* tetragonal AuBr [P4<sub>2</sub>/ncm], +1.2% (001) biaxial strain: PBE+D3(BJ) volume 27.5 Å³ per atom [experiment: unstrained AuBr (P42/ncm): volume 28.02 Å³/atom (diffraction)]